LaYAl2O6 (I-42m) | PBE | formation energy: -3.29 eV/atom
hexagonal Li₈TiO₆ (P6₃cm) | PET-OMat-S (machine-learned potential) | V/N: 9.7 Å3/atom
hexagonal MoReTe₄ (P6̄m2), at 3 GPa | HSE06 | maximum atom-resolved spin moment: 0.931 μ_B
monoclinic Mg₃Zn₂Cd₃Te₈ (Pm) | PET-OMat-S (machine-learned potential) (remark: without LO-TO splitting) | highest Γ-point phonon frequency: 262 1/cm
tetragonal K₂TaNbO₆ (P4/mmm), at 4 GPa | PBEsol (remark: doubtful) | CBM effective mass: 0.39 m_0
trigonal CaCdZnS₃ (P3m1) | BLYP | calculated energy band gap: 1.45 eV
monoclinic GeSiO₄ (P2₁) | PBE (remark: doubtful) | mean nearest-neighbour distance: 1.645 angstrom
orthorhombic Ba₂ZrTiO₆ (Amm2) | WC (remark: doubtful) | hole effective mass (harmonic mean over directions): 1.214 m_0
trigonal Hf₃CN₂ (P3̄m1) | PBEsol | N(E) within ~0.4 eV of E_F: 0.244 states/eV per atom
hexagonal Co₄MgGe (P6̄m2) | r2SCAN | N(E) within ~0.2 eV of E_F: 0.994 states/eV per atom | spin polarization near E_F: -68.55 % | maximum atom-resolved spin moment: 1.891 μ_B
L10 FeNi (P4/mmm), at 10 GPa | EAM (force field) | V/N: 10.7 Å3/atom [measured: FeNi (P4/mmm) at ambient pressure: volume = 11.49 Å³/atom (diffraction)]
rhombohedral ZrVN₂ (R3̄m), at 6 GPa | r2SCAN+rVV10 | N(E) within ~0.2 eV of E_F: 0.469 states/eV per atom | mean magnitude of the group velocity on the Fermi surface: 4.436 10⁵ m/s
orthorhombic HfTi₄CN₄ (Imm2) | PBEsol | N(E) within ~0.2 eV of E_F: 0.358 states/eV per atom
monoclinic TlTi₅S₈ (C2/m), +1.2% biaxial strain in the (001) plane | r2SCAN | ΔE vs. the undeformed cell: 1.355 meV/atom | direction-averaged in-plane stress σ_ip (positive for tension): 1.201 GPa
cubic Mn₂₁Al₂B₆ (Fm3̄m) | PBE | formation energy: -0.21 eV/atom
orthorhombic HfNbB₂ (Pmn2₁) | PBEsol | N(E) within ~0.2 eV of E_F: 0.341 states/eV per atom